First-principles data

We ran r2SCAN meta-GGA on Sc₂GeTe₄ (C2/m) (temperature: 300, grain: 50) and found that its lattice thermal conductivity in its best direction at 300 K by the Boltzmann equation in r2SCAN is 1.28 W/(m K), its mean lattice thermal conductivity with one isotope of each element at 300 K by the Boltzmann equation in r2SCAN is 0.96 W/(m K), its share of the heat-carrying phonons' scattering that is by four-phonon collisions at 300 K by the Boltzmann equation in r2SCAN is 20.0 %, its free path beyond which half of the heat is carried at 300 K by the Boltzmann equation in r2SCAN is 10.5 nm, its lattice thermal conductivity along a at 300 K by the Boltzmann equation in r2SCAN is 0.68 W/(m K) and its lattice thermal conductivity along b at 300 K by the Boltzmann equation in r2SCAN is 1.28 W/(m K). When Cd4ZnO5 (R3m) is calculated with HSE06 hybrid DFT, the calculated least direct gap is 1.08 eV. Measurements on Cd0.8Zn0.2O (alloy, Fm-3m) find an optical gap of 2.52 eV (film, Optical gap). We ran r2SCAN meta-GGA on Mo₃InMn₂Se₈ (R3̄m) and found that its lowest optical vibration is 50 cm⁻¹. We ran r2SCAN meta-GGA on a Ru₇Ba₂O₁₈(001) slab (P1̄) and found that its surface energy is 0.98 J/m2. We ran the Boltzmann equation for a metal (on r²SCAN's electron-phonon coupling, with PBEsol's spin-orbit correction) on half-Heusler PdMgSb and found that its mean free path of electrons at 300 K in r2SCAN, with any correction for spin-orbit coupling is 11.2 nm, its phonon-limited resistivity at 300 K is 11.22 μΩ cm, its resistivity at 300 K of a square wire 8 nm wide in r2SCAN, with any correction for spin-orbit coupling is 23.6 μΩ cm, its Drude lifetime of the electrons at 300 K in r2SCAN, with any correction for spin-orbit coupling is 11.9 fs, its ratio of the highest to the lowest resistivity by direction in r2SCAN, with any correction for spin-orbit coupling is 1.00 and its phonon-limited resistivity at 300 K along the best direction in r2SCAN, with any correction for spin-orbit coupling is 11.22 μΩ cm. When InPt₂Te₃ (P3̄m1) is calculated with r²SCAN+rVV10, the formation energy is -0.48 eV/atom. When ThY₄As₅ (I4/m) is calculated with r2SCAN meta-GGA, the phonon-limited resistivity at 300 K along the best direction in r2SCAN is 18.00 μΩ cm, the ratio of the highest to the lowest resistivity by direction in r2SCAN is 1.05, the phonon-limited resistivity at 77 K by Ziman's formula in r2SCAN is 2.54 μΩ cm, the rise of the phonon-limited resistivity with temperature at 300 K in r2SCAN is 0.366 % per K, the Drude lifetime of the electrons at 300 K in r2SCAN is 22.4 fs and the plasma energy in r2SCAN is 3.46 eV. When NbKCl₆ (F4̄3m) is calculated with r²SCAN+rVV10, the magnetic moment is 0.00 μB/atom. When Sc₂MnNiO₆ (P2₁/c) is calculated with r2SCAN meta-GGA, the formation energy is -2.78 eV/atom. When InScS₃ (R3m) is calculated with HSE06 hybrid DFT, the calculated least direct gap is 2.42 eV and the calculated band gap with spin-orbit coupling is 2.39 eV. We ran r²SCAN+rVV10 on Ba₂P₇Br (P2₁/m) and found that its volume is 25.6 Å³/atom. When Al2C4As2N2H16S7 (C2/c) is calculated with HSE06 hybrid DFT, the calculated least direct gap is 3.80 eV. We ran derived from AMSET without the carriers' screening of phonons (r²SCAN's bands fitted to HSE06's, with spin-orbit coupling), and from the phonons' Boltzmann equation (r²SCAN) on SnMgCu₂S₄ (P4̄2m) and found that its peak figure of merit with electrons at 600 K for the lattice scaled from 300 K is 0.254. We ran r2SCAN meta-GGA on CeCs₂O₃ (Cmc2₁) and found that its bulk modulus is 37 GPa. We ran r²SCAN, for one domain at 0 K on MnMgTe₂ (I4̄2d) and found that its size of the longitudinal piezoelectric coefficient d along c is 0.0 pC/N. When CsNbP₂O₈ (C2/m) is calculated with HSE06, on the structure from r²SCAN, of the electrons alone, at long wavelengths, the birefringence in HSE06 is 0.105 and the refractive index in HSE06 is 1.680.